Simulation summary

formula  symmetry  system  functional  remark  computed bandgap [eV]  measured
Ag2FeSnSe4  Pmn21  -  r²SCAN  -  0.2  -
AgNbO3  C2/m  -  DD-RSH-CAM with spin-orbit coupling  -  4.0  AgNbO3 (phase not stated): band gap = 2.86 eV
SnTe  F-43m  no spin  HSEsol  -  0.1  SnTe (rock salt): band gap = 0.18 eV (300 K, direct)
TlSmF4  Pnma  -  HSE  4f levels left out  4.4  -
Li2SnTeO6  Pnn2  -  HSE  -  4.3  band gap = 4.0 eV
Sr7RhRu8F48  P1  -  r2SCANh  -  1.7  -
Y3IrO6  R-3  -  r²SCAN  -  2.5  -
Bi2Sn5S8  P-3m1  -  HSE06+D3  -  0.1  -